## PdPt<sub>3</sub>Ge<sub>4</sub> (Pm, #6), +2% uniaxial strain along [010]
r2SCAN results
DOS within ~0.2 eV of E<sub>F</sub>: 0.250 states/eV per atom
energy relative to the unstrained structure: 2.504 meV per atom
σ<sub>uniaxial</sub> (tensile > 0): 2.524 GPa

## NiFeO<sub>2</sub> (P4/mmm, #123), -0.75% biaxial strain in the (001) plane
PBEsol results
DOS within ~0.2 eV of E<sub>F</sub>: 1.008 states/eV per atom
avg. Fermi velocity v<sub>F</sub>: 1.884 10⁵ m/s
spin polarization around the Fermi energy: -56.76 %
largest atomic spin magnetic moment: 3.730 μB
energy relative to the unstrained structure: 0.711 meV per atom
direction-averaged in-plane stress σ<sub>ip</sub> (positive for tension): -1.466 GPa

## HfWZrC<sub>3</sub> (P3m1, #156)
revPBE results
DOS within ~0.2 eV of E<sub>F</sub>: 0.250 states/eV per atom

## CrSbS<sub>3</sub>, nanosheet
WC results
DOS within ~0.2 eV of E<sub>F</sub>: 0.447 states/eV per atom
spin polarization around the Fermi energy: 96.96 %
largest atomic spin magnetic moment: 3.143 μB

## HfZrNbN3 (Imm2), on the lattice of HfTiNbN3
vdW-DF-C09 results
DOS within ~0.2 eV of E<sub>F</sub>: 0.304 states/eV per atom

## NiTaGeSi (Pm, #6)
PBE results
DOS within ~0.2 eV of E<sub>F</sub>: 0.452 states/eV per atom

## VHf<sub>2</sub>CN<sub>2</sub> (P3m1, #156), on the lattice of Hf2ZrCN2
TPSS results
DOS within ~0.2 eV of E<sub>F</sub>: 0.448 states/eV per atom

## Al<sub>5</sub>Nb<sub>3</sub> (Pmmm, #47)
PBE results
DOS within ~0.2 eV of E<sub>F</sub>: 0.551 states/eV per atom

## NbHfGe<sub>2</sub> (R-3m, #166)
PBEsol results
DOS within ~0.2 eV of E<sub>F</sub>: 0.575 states/eV per atom
avg. Fermi velocity v<sub>F</sub>: 3.952 10⁵ m/s

## Bi<sub>2</sub>Na (Fd-3m, #227)
PBEsol results
remark: doubtful
DOS within ~0.2 eV of E<sub>F</sub>: 0.386 states/eV per atom

## W2Mo5 (C2/m), -1.5% uniaxial strain along [001]
WC results
DOS within ~0.2 eV of E<sub>F</sub>: 0.566 states/eV per atom
energy relative to the unstrained structure: 3.730 meV per atom
σ<sub>uniaxial</sub> (tensile > 0): -5.247 GPa

## NiRu<sub>3</sub>Y<sub>2</sub> (R-3m, #166), +3% biaxial strain in the (11-20) plane
PBE results
DOS within ~0.2 eV of E<sub>F</sub>: 0.803 states/eV per atom

## MnCrSe<sub>2</sub> (Imm2, #44), on the lattice of CrMnTe2
PBE results
DOS within ~0.2 eV of E<sub>F</sub>: 0.648 states/eV per atom
spin polarization around the Fermi energy: 20.59 %
largest atomic spin magnetic moment: 4.295 μB

## Hf2CoNi2Si4 (Imm2), at 5 GPa
SCAN results
DOS within ~0.2 eV of E<sub>F</sub>: 0.579 states/eV per atom

## Cu (Fm-3m, #225)
PBEsol results
DOS within ~0.2 eV of E<sub>F</sub>: 0.297 states/eV per atom
avg. Fermi velocity v<sub>F</sub>: 10.95 10⁵ m/s
polycrystalline shear modulus in the Voigt-Reuss-Hill approximation: 59.29 GPa
E<sub>VRH</sub>: 159.2 GPa
elastic tensor component C<sub>11</sub>: 208.5 GPa
elastic tensor component C<sub>12</sub>: 148.3 GPa
measured: shear modulus = 45 GPa (fcc), Young's modulus = 120 GPa (hard drawn), C11 = 168 GPa (single crystal, 300 K), C12 = 121.4 GPa (single crystal, 300 K)

## Pr$_2$PdO$_4$ (I4/mmm, No. 139), in the Pr$_2$CuO$_4$ lattice
PBEsol results
DOS within ~0.2 eV of E<sub>F</sub>: 1.936 states/eV per atom
spin polarization around the Fermi energy: 95.27 %
largest atomic spin magnetic moment: 1.696 μB

## Al<sub>2</sub>NiRu (P4/mmm, #123)
rSCAN results
DOS within ~0.2 eV of E<sub>F</sub>: 0.329 states/eV per atom
avg. Fermi velocity v<sub>F</sub>: 5.580 10⁵ m/s

## AuAgCo<sub>2</sub> (P-6m2, #187)
PBEsol results
DOS within ~0.2 eV of E<sub>F</sub>: 1.223 states/eV per atom
spin polarization around the Fermi energy: -74.81 %
largest atomic spin magnetic moment: 1.862 μB

## WTa<sub>3</sub>C<sub>4</sub> (C2/m, #12), -1.5% biaxial strain in the (001) plane
PBEsol results
DOS within ~0.2 eV of E<sub>F</sub>: 0.301 states/eV per atom

## AgMo (Cmmm, #65)
PBE results
DOS within ~0.2 eV of E<sub>F</sub>: 0.677 states/eV per atom

## AlGa<sub>2</sub>InSe<sub>6</sub> (R3, #146), +1.6% biaxial strain in the (0001) plane
r2SCAN results
remark: doubtful
DOS within ~0.2 eV of E<sub>F</sub>: 0.007 states/eV per atom

## WSiC<sub>2</sub> (P3m1, #156), +2.25% biaxial strain in the (0001) plane, other dimensions held
PBEsol results
DOS within ~0.2 eV of E<sub>F</sub>: 0.258 states/eV per atom
avg. Fermi velocity v<sub>F</sub>: 4.640 10⁵ m/s
energy relative to the unstrained structure: 18.71 meV per atom
direction-averaged in-plane stress σ<sub>ip</sub> (positive for tension): 11.15 GPa

## AlB<sub>4</sub>N<sub>4</sub>P (R3m, #160)
r2SCAN results
DOS within ~0.2 eV of E<sub>F</sub>: 0.034 states/eV per atom

## InSbSe<sub>4</sub> (Cmmm, #65)
r2SCAN results
DOS within ~0.2 eV of E<sub>F</sub>: 0.376 states/eV per atom